- Hf2Mn3Fe in R-3m: PBEsol calculated energy gap 0.00 eV
- Pt2Fe5Pd3 in P2/m, in the unit cell of Mn2Fe5Pd3: r2SCAN calculated energy gap 0.00 eV
- Mg2BeCd3Te6 in P3m1: GLLB-SC calculated energy gap 2.04 eV
- Co6PtPd in P4/mmm, +1.2% strain applied along the [110] axis: PBEsol calculated energy gap 0.00 eV
- Ca3HfMn2O9 in P-3m1, on the lattice of Sr3HfMn2O9: HSE06 calculated energy gap 3.15 eV
- CdSn3Se2Te2 in R3m: HSE06 calculated energy gap 0.24 eV
- SnInBiTe4, 2D form: HSEsol calculated energy gap 0.57 eV
- Nb7Cu in I4/mmm, [001]–[100] shear strain: +1.8%: PBEsol calculated energy gap 0.00 eV
- MgZr6Al in Cmmm, ordered Cmmm structure: PBEsol calculated energy gap 0.00 eV
- C38H40Cl6N6O2S2 in P-1, pressurized to 1 GPa: DD-r2SCANH calculated energy gap 1.16 eV
- W3Si2 in P4/mbm, under biaxial strain of -1% in the (001) plane: vdW-DF-cx calculated energy gap 0.00 eV
- Pt5IrGe3 in Amm2: r2SCAN calculated energy gap 0.00 eV
- Ag2Tl in Cmcm: r2SCAN calculated energy gap 0.00 eV
- C8H7BrO2 in P-1, pressurized to 2 GPa: r2SCAN+D4 calculated energy gap 2.39 eV
- Pd4CuIn in F-43m: PBEsol+SOC calculated energy gap 0.00 eV
- C4H6N6O3 in C2/c: LDA calculated energy gap 2.17 eV
- SbCr2AlO6 in R3: r2SCAN calculated energy gap 1.50 eV
- Ag3GeF7 in R3m, -1.5% strain applied along the [11-20] axis: GW (G0W0 from HSE06) calculated energy gap 3.96 eV
- BiSb3S3Te3 in Imm2, pressurized to 6 GPa: TM calculated energy gap 0.00 eV
- MnPd2Ag in P4/mmm, pressurized to 16 GPa: PBEsol calculated energy gap 0.00 eV
- Pt4Ag3Sn in I4/mmm, -2.4% biaxial strain in the (110) plane: AM05 calculated energy gap 0.00 eV
- C14H12N2Se4 in P-1, pressurized to 2 GPa: GW (G0W0 from HSE06) calculated energy gap 1.87 eV
- TiAu4 in I4/m, under biaxial strain of +2% in the (001) plane: HSE06 calculated energy gap 0.00 eV
- monoclinic NbTe2 in C2/m, +2.25% uniaxial strain along [010], other dimensions held: TASK calculated energy gap 0.00 eV [experimental value: unstrained NbTe2 (C2/m): band gap 0 eV (a metal, no gap)]
- Hg3ZnS4 in Amm2: HSE06 calculated energy gap 0.92 eV
- Na2SrCaMg2Si2N6 in C2: HSE06 calculated energy gap 3.70 eV
- H2TeNF5 in P2_1: PBEsol+D3 calculated energy gap 2.32 eV
- Ba5SrLa2Sn8 in I4/mmm: HSE06 calculated energy gap 0.00 eV
- Sr3In2O5Se in P4/mmm: SCAN0 calculated energy gap 2.97 eV
- Pb2CaNBi in P4/mmm: rev-vdW-DF2 calculated energy gap 0.00 eV
- HgCd3Se2Te2 in R3m, -2% biaxial strain in the (10-10) plane: r2SCANh calculated energy gap 0.68 eV
- CaCu2Sn2 in I4/mmm: HSEsol+SOC calculated energy gap 0.00 eV